Calculated properties

Crystal  Space group  System  Functional  Remark  Result  measured
chalcopyrite ZnSiAs$_2$  -  vanadium substituting for Si, 1 of 8 replaced  r2SCAN+rVV10  -  net spin magnetization integrated over the cell 1 μ_B; maximum local spin moment 1.199 μ_B  -
Ni$_2$Pd$_2$Ca$_3$SrAs$_8$  Cm  -  r2SCAN  -  D$_{calc}$ 5.852 g/cc; average nearest-neighbor distance ⟨d$_{NN}$⟩ 2.598 Å; lattice parameter a 8.670 Å; cell length b 9.031 Å; unit-cell edge length c 8.524 Å; β angle of the conventional unit cell 104.7 °  -
Mg8Bi  I4/mmm  (101) surface, 12.1 Å film  HSEsol+SOC  -  density of electronic states g(E) within roughly 0.2 eV on either side of the Fermi level 0.416 states/eV per atom  -
AlGa$_2$N$_2$As  Pm  neutral vacancy on the N sublattice (site 1 of 4), supercell size: 24 atoms  LDA  -  density of electronic states g(E) within roughly 0.4 eV on either side of the Fermi level 0.173 states/eV per atom  -
cubic BaZrO3  Pm-3m  -  HSE06  -  calculated largest energy gap near the Fermi level 4.704 eV; calculated HOMO-LUMO energy gap ΔE$_{HL}$ 4.704 eV  band gap = 5.02 eV (powder, diffuse reflectance)
Zn2In3  P4/mbm  (101) surface, 12.6 Å film  r2SCAN+SOC  doubtful: it includes the strain energy of another functional's geometry  specific surface energy 0.5 J/m²  -
Ga2Al3PAs4  R3m  (11-20) surface, 6.0 Å film  PBEsol  -  conduction band minimum below the vacuum level 5.1 eV  -
Nb$_3$LiO$_8$  Cm  Mg substituting for Li, 1 of 4 replaced  LDA  doubtful  net spin magnetization integrated over the cell 0.012 μ_B; maximum local spin moment 0.003 μ_B  -
2H-CuScO$_2$  -  Nb substituting for Sc, 1 of 8 replaced  r2SCAN  doubtful  energy of substitution 4.5 eV  -
Al$_4$Pt$_2$TaTi  Pmm2  neutral vacancy on the Pt sublattice (next to 6 Al, 2 Pt, 2 Ta and 2 Ti), pure-element reservoirs, 32-atom supercell  r2SCAN  -  E$_{form}$ 2.9 eV  -
CaPuO4  R-3m  -  PBEsol+U  doubtful  density of electronic states g(E) within roughly 0.2 eV on either side of the Fermi level 0.244 states/eV per atom; spin polarization near the Fermi level 100 %  -
Bi2Sb4SeTe8  Cm  sheet, 2 layers  HSEsol  -  calculated lowest direct bandgap 0.807 eV  -
SrMgBiI  R-3m  -  LDA  -  volume per atom 35 A^3/atom  -
Sc$_5$Te$_3$  P6$_3$/mcm  Zr substituting for Sc (8-fold site), doped with 5% zirconium  SOGGA  -  density of electronic states g(E) within roughly 0.4 eV on either side of the Fermi level 0.824 states/eV per atom  -
Zn$_2$CuRu  R$\bar{3}$m  (11$\bar{2}$0) surface, film thickness 13.4 Å  optPBE-vdW  -  density of electronic states g(E) within roughly 0.2 eV on either side of the Fermi level 0.605 states/eV per atom  -
MgCa$_3$N  Pm$\bar{3}$m  P substituting for N, 1 of 7 replaced  r2SCAN+D4  -  density of electronic states g(E) within roughly 0.4 eV on either side of the Fermi level 0.623 states/eV per atom  -